Computed values

DFT-LDA run on HfSn3S5Te3 (P3m1) finished: N(E) within ~0.4 eV of EF = 0.275 states/eV per atom
r2SCAN meta-GGA run on Au5Mn2 (C2/m), spins ferromagnetic finished: N(E) within ~0.4 eV of EF = 0.302 states/eV per atom, spin polarization P close to the Fermi level = -9.49 %, maximum local spin moment = 4.214 μB
r2SCAN meta-GGA run on yttrium ruthenate (Y2Ru2O7) (Fd-3m), -1.5% uniaxial strain along [001] finished: N(E) within ~0.4 eV of EF = 0.240 states/eV per atom, spin polarization P close to the Fermi level = -94.10 %, maximum local spin moment = 1.602 μB, strain energy = 2.248 meV per atom, applied uniaxial stress (σ > 0 for tension) = -3.785 GPa; vs measured: unstrained Y2Ru2O7 (cubic pyrochlore, Fd-3m): ordered moment 1.36 μB (for Ru, neutron powder diffraction)
MS1 run on TaNb (I41/amd) finished: N(E) within ~0.4 eV of EF = 1.358 states/eV per atom
GGA-PBEsol run on Cu2SnTe3 (Cc), -2% uniaxial strain along [001] finished: N(E) within ~0.4 eV of EF = 0.257 states/eV per atom, strain energy = 2.093 meV per atom, applied uniaxial stress (σ > 0 for tension) = -1.129 GPa
HSE06 hybrid DFT run on Ni4PtWSi6 (P4mm) finished: N(E) within ~0.4 eV of EF = 0.221 states/eV per atom
HSE06+D3(BJ) run on silver(II) hexafluoroantimonate (AgSb2F12) (P-1), -0.8% biaxial strain in the (001) plane (remark: doubtful: the average over energy may be far from the value at the Fermi level itself, and can even change the other way) finished: N(E) within ~0.4 eV of EF = 0.172 states/eV per atom
GGA-PBEsol run on RuHf11 (Immm), -2.4% biaxial strain in the (010) plane finished: N(E) within ~0.4 eV of EF = 1.056 states/eV per atom, strain energy = 7.294 meV per atom, average in-plane stress (σxx + σyy)/2 (tensile > 0) = -2.264 GPa
GGA-PBEsol run on TiV2Ag2Se6 (P-31m) finished: N(E) within ~0.4 eV of EF = 0.613 states/eV per atom, spin polarization P close to the Fermi level = 54.87 %, maximum local spin moment = 1.677 μB
r²SCAN+D3(BJ) run on Ta5S8 (C2/m), at 4.5 GPa finished: N(E) within ~0.4 eV of EF = 0.301 states/eV per atom
GGA-PBEsol run on Ir2MnTa (Pmmm), at 8 GPa (remark: not the ground state) finished: N(E) within ~0.4 eV of EF = 0.820 states/eV per atom, maximum local spin moment = 1.846 μB
HISS run on Al6Mn (Cmcm) finished: N(E) within ~0.4 eV of EF = 0.204 states/eV per atom